Crystal; Symmetry; System; Theory; Volume per atom [Å³ per atom]; lab value
TlO4I; F-43m; -; DFT-PBE; 24.7; -
Ga4As3P; P-43m; -; DFT-PBEsol; 22.3; -
PdNi; Pm-3m; -; MACE-MPA-0 (machine-learned potential); 13.4; -
WN2; Fd-3m; -; PET-MAD-S 1.6 (machine-learned potential); 25.8; WN2 (R-3m): volume 13.18 Å³/atom (diffraction)
Ga3Sb3N4As2; Cm; -; DFT-PBE; 18.6; -
CdB2ZrO6; R-3; +2% equibiaxial strain in (0001); DFT-PBE; 11.4; -
Ta5VN6; P-62m; -; SevenNet-l3i5 (machine-learned potential); 11.3; -
Nb6AsP5; C2; +3% [100] uniaxial strain; CHGNet 0.3.0 (machine-learned potential); 16.5; -
InAlN2; P3m1; -; DFT-PBE; 13.3; -
PtNi3; C2/m; +1% uniaxial strain along [010]; SevenNet-0 (machine-learned potential); 12.2; -
TiSi2O6; C222; -; SevenNet-l3i5+D3(BJ) (machine-learned potential); 15.8; -
ZrMoN2; P-6m2; -; r²SCAN+SOC; 11.0; -
HfTiTe4; P-4m2; -; MACE-MPA-0 (machine-learned potential); 29.0; -
BAl5N6; R32; -; PET-OMAD-S+D3(BJ) (machine-learned potential); 9.3; -
Al6P5As; P3m1; -; DFT (LDA); 20.4; -
Cr3Ga; Pm-3n; -; PET-OMat-S (machine-learned potential); 12.1; volume 12.58 Å³/atom (diffraction)
purple plague (Al2Au); -; -; DFT-PBEsol; 18.1; volume 18.00 Å³/atom (diffraction)
La2GaAlO6; P4/mmm; -; DFT-PBE; 11.6; -
GeSiO4; Cmmm; -3% equibiaxial strain in (001); PET-OMat-S+D3(BJ) (machine-learned potential); 8.4; -
ZrSiO4; P4/mmm; -; DFT-PBEsol; 9.5; ZrSiO4 (I41/amd): volume 10.94 Å³/atom (diffraction)
Na6AsBi; P-6m2; -; PW91; 28.9; -
Sc2InN3; P-3m1; -; SevenNet-0 (machine-learned potential); 11.9; -
Ga8P3As5; P2; -; MACE-MPA-0+D3(BJ) (machine-learned potential); 21.8; -
zinc-blende AlAs; F-43m; -; DFT-PBEsol; 22.8; volume 22.67 Å³/atom (diffraction)